First-principles data

1. monoclinic Ca5As4P4 in C2/m: PET-OMAD-S (machine-learned potential) V/N 23.1 A^3/atom
2. rhombohedral Sn2Ge3Se2Te3 in R3m: GGA-PBEsol V/N 26.2 A^3/atom
3. orthorhombic YLuNi2In4 in Amm2: SOGGA V/N 19.6 A^3/atom
4. orthorhombic NiBi3 in Pnma: MACE-MPA-0 (machine-learned potential) V/N 27.2 A^3/atom
5. orthorhombic SiN in Pnnm: HSE06 V/N 12.4 A^3/atom
6. monoclinic Pb3ZnSTe2Se in Pm: r²SCAN V/N 31.2 A^3/atom
7. rhombohedral Sn2PtS6 in R-3: r²SCAN+D3(BJ) V/N 21.7 A^3/atom
8. BeCd3Te4 in I-42m: MACE-MPA-0 (machine-learned potential) V/N 32.7 A^3/atom
9. tetragonal TiNb2Mo3 in P4/mmm: r²SCAN V/N 16.4 A^3/atom
10. monoclinic Sn2TiS4TeSe in Cm: r²SCAN+D3(BJ) V/N 24.5 A^3/atom
11. TaW2 in P63/mmc: HSE06 V/N 17.3 A^3/atom
12. monoclinic LuPd2Au2 in C2/m: PET-OMat-S (machine-learned potential) V/N 17.9 A^3/atom
13. orthorhombic TaPtSi in Pnma: r²SCAN+SOC V/N 15.0 A^3/atom
14. cubic NiCd3 in Pm-3m: MACE-MPA-0 (machine-learned potential) V/N 18.4 A^3/atom
15. tetragonal ScAl3Ge2Se2 in I4/mmm: r²SCAN V/N 19.7 A^3/atom
16. monoclinic La2AlGaO6 in P21/c: HSE06 V/N 11.3 A^3/atom
17. orthorhombic Cu5Au3In in Imm2: SOGGA V/N 14.2 A^3/atom
18. BaMg2Te3 in Immm: r²SCAN V/N 33.3 A^3/atom
19. rhombohedral Ti3Mn3Cr2 in R-3m: r²SCAN V/N 12.5 A^3/atom
20. tetragonal Ti5Ru in P4/mmm: SevenNet-0 (machine-learned potential) (remark: doubtful: it relaxed to a cell whose proportions differ from the given one's by over 8%) V/N 16.4 A^3/atom
21. trigonal Ga3BN3P in P3m1: HSE06 V/N 11.6 A^3/atom
22. W in Im-3m: BLYP V/N 16.7 A^3/atom; vs experiment: volume = 15.85 Å³/atom (diffraction)
23. monoclinic PdNi2Ge2 in Pm: r²SCAN V/N 13.4 A^3/atom
24. CaLa2Au6 in P6/mmm: r²SCAN V/N 23.9 A^3/atom
25. monoclinic LiAuP2 in C2/m: PET-OMat-S (machine-learned potential) V/N 19.7 A^3/atom
26. tetragonal La4HfZrRu2As4O4 in I-42m: MACE-MPA-0 (machine-learned potential) V/N 19.1 A^3/atom
27. monoclinic Fe4Co6AlGa in C2/m: GGA-PBEsol V/N 11.1 A^3/atom
28. monoclinic In2Sb3GaTe9 in Cm: rev-vdW-DF2 V/N 31.3 A^3/atom
29. monoclinic Sb2Se2S in C2/m: r²SCAN+D3(BJ) V/N 26.0 A^3/atom
30. CaZnGa3 in I4mm: GGA-PBEsol V/N 18.8 A^3/atom
31. triclinic Zr4Cd2O in P-1: HSE06 V/N 19.4 A^3/atom
32. FrRb2TaTe4 in I-42m: PET-MAD-S 1.6+D3(BJ) (machine-learned potential) V/N 44.2 A^3/atom